{"compound": "hexagonal MoReS₄", "space_group": "P-6m2, hexagonal", "system": "at a pressure of 0.5 GPa", "method": "r2SCAN+rVV10", "net magnetic moment μ [μB/atom]": 0.14}
{"compound": "tetragonal Ti₂MnIn", "space_group": "P4/mmm, tetragonal", "system": "at a pressure of 4 GPa", "method": "r²SCAN", "change in cell volume [%]": -2.692}
{"compound": "tetragonal ScCrC₂", "space_group": "P4/nmm, tetragonal", "method": "GGA-PBEsol", "volume per atom [Å³ per atom]": 10.2}
{"compound": "orthorhombic Mn₅Ni", "space_group": "Amm2, orthorhombic", "method": "GGA-PBEsol", "E_form [eV atom⁻¹]": -0.03}
{"compound": "tetragonal MgMnCoPt", "space_group": "P4₂/mmc, tetragonal", "method": "r²SCAN", "net magnetic moment μ [μB/atom]": 1.33}
{"compound": "rhombohedral Ag₂CuAl₄", "space_group": "R3m, rhombohedral", "system": "(0001) plane strained biaxially by -2%", "method": "r²SCAN", "cell length a [Å]": 2.832, "cell length c [Å]": 45.82, "D_calc [g cm⁻³]": 6.059, "mean distance to the closest neighbouring atom [Å]": 2.692, "shortest Ag–neighbor distance in the first coordination shell [Å]": 2.785, "distance from Ag to its farthest first-shell neighbor [Å]": 2.832}
{"compound": "cubic Na₃ReH₆", "space_group": "Fm-3m, cubic", "method": "LDA", "remark": "doubtful: it includes the strain energy of another functional's geometry", "E_form [eV atom⁻¹]": -0.15}
{"compound": "orthorhombic MgCu₂ZnO₄", "space_group": "Pmm2, orthorhombic", "system": "at the lattice parameters of MgSn₂ZnO₄", "method": "r2SCAN+rVV10", "electronic density of states near the Fermi level (within about 0.2 eV) [states/eV per atom]": 0.095, "near-E_F spin polarization [%]": -2.60, "maximum site-projected spin moment [Bohr magnetons]": 0.654}
{"compound": "monoclinic FePTe₄", "space_group": "C2/m, monoclinic", "method": "r2SCAN+rVV10", "volume per atom [Å³ per atom]": 24.8}
{"compound": "tetragonal Pd₃Ni₃GeSi₅", "space_group": "P4mm, tetragonal", "method": "MGGAC", "electronic density of states near the Fermi level (within about 0.4 eV) [states/eV per atom]": 0.277}
{"compound": "wurtzite-stannite Cu₂ZnSiSe₄", "system": "at a pressure of 1.5 GPa", "method": "HSE12", "calculated band gap [eV]": 2.16, "experimental value": "Cu2ZnSiSe4 (wurtz-stannite, Pmn21) at ambient pressure: band gap = 2.2 eV (indirect, E parallel to c, extrapolated to 0 K)"}
{"compound": "rhombohedral AlB₄N₃P₂", "space_group": "R3m, rhombohedral", "method": "revTPSS", "remark": "doubtful: the gap is so narrow that the bands may be inverted", "effective mass of electrons [m₀]": 0.40}
{"compound": "triclinic Zr₃GeP", "space_group": "P-1, triclinic", "method": "GGA-PBEsol", "electronic density of states near the Fermi level (within about 0.4 eV) [states/eV per atom]": 0.538, "energy relative to the ordered Cmcm structure [meV per atom]": 103.6}
{"compound": "hexagonal NiCN₂", "space_group": "P6₃/mmc, hexagonal", "method": "r²SCAN", "remark": "not the ground state; doubtful", "electronic density of states near the Fermi level (within about 0.2 eV) [states/eV per atom]": 0.339}
{"compound": "Rb2PdH6", "space_group": "Fm-3m", "system": "+1% biaxial strain in the (001) plane, other dimensions held", "method": "vdW-DF-C09", "remark": "doubtful", "effective mass of electrons [m₀]": 0.88}
{"compound": "cubic MnSi", "space_group": "P2₁3, cubic", "system": "at the lattice parameters of WSi", "method": "vdW-DF-C09", "net magnetic moment μ [μB/atom]": 1.01, "experimental value": "unstrained MnSi (cubic B20, P213): saturation moment per atom = 0.2 μB (single crystal, SQUID magnetometry)"}